First-principles data

Calculations on cubic boron monophosphide with GW (G0W0@LDA) yield a theoretical smallest direct gap of 4.313 eV. Experimentally, BP (F-43m) has a smallest direct gap of 4.25 eV (film, photo- and electroreflectance).